Computed values

At the PBE+D3(BJ) level, an ultrathin sheet of As3Bi2Br3In2 (space group Cm) (1-layer-thick film) (remark: doubtful) shows an ionization energy of 5.32 eV.
According to PBEsol, rock-salt IK has a lattice constant a of 7.015 Å, a density of 3.195 g/cm³, a mean distance to the nearest neighbour of 3.507 Å and a mean distance from I to its 6 nearest neighbours of 3.507 Å. Measurements on it find a = 7.052 Å (NaCl structure, x-ray diffraction) and a density of 3.13 g/cm³ (B1).
At the PBEsol level, the (0 0 1) facet of Al4Ni3 (space group C2/m) (slab thickness = 13.5 Å) shows a work function of 4.46 eV.
At the PBEsol level, a neutral indium vacancy defect in CuInP4Sn2 (space group I-4) (32 atoms per supercell, pure elements as reference) shows a formation energy of 3.05 eV.
At the HSE06 level, the (0 0 1) facet of O2Ti-B (slab thickness = 12.5 Å) shows an ionization energy of 7.91 eV. In the lab, O2Ti (P42/mnm) shows an ionisation energy of 7.36 eV (single crystal, (001) face, photoelectron spectroscopy).
At the PBE level, PdNiGeSi (space group Pmc21) shows a volume of 14.5 Å³/atom.
According to PET-MAD-S 1.6 (machine-learned potential), As2GaIn3Sb2 (space group Pmm2) has a formation energy of -0.28 eV/atom.
At the SevenNet-0 (machine-learned potential) level, LaO4Sb (space group Cmc21) shows an elastic Debye temperature of 423.5 K.